compound, symmetry, theory, atomic volume [Å³/atom], measured
rhombohedral Ba7Sn(BO3)6, "R-3, #148", r2SCAN meta-GGA, 15, "volume = 14.82 Å³/atom (293 K, diffraction)"
monoclinic K3GaO3, "C2/m, #12", r2SCAN meta-GGA, 18, -
monoclinic SrCuP2O7, "P2_1/c, #14", r2SCAN meta-GGA, 12, "volume = 12.35 Å³/atom (293 K, diffraction)"
trigonal MgPdTeO6, "P-31c, #163", r2SCAN meta-GGA, 11, -
Na2NbF6, P42/mnm, r2SCAN meta-GGA, 14, volume = 14.51 Å³/atom (diffraction)
CsPbPS4, Pnma, r2SCAN+rVV10, 28, "volume = 28.09 Å³/atom (293 K, diffraction)"
monoclinic BiIrO4, "C2/c, #15", r2SCAN meta-GGA, 12, -
tetragonal BiMnO4, "I4_1/amd, #141", r2SCAN+U, 14, -
BeS, R3m, r2SCAN meta-GGA, 14, -
MgSO4·H2O, C2/c, r2SCAN meta-GGA, 10, volume = 9.88 Å³/atom (diffraction)
Sr3Ru2O9, P-1, r2SCAN meta-GGA, 14, -
cubic MgSc2O4, "Fd-3m, #227", r2SCAN meta-GGA, 12, -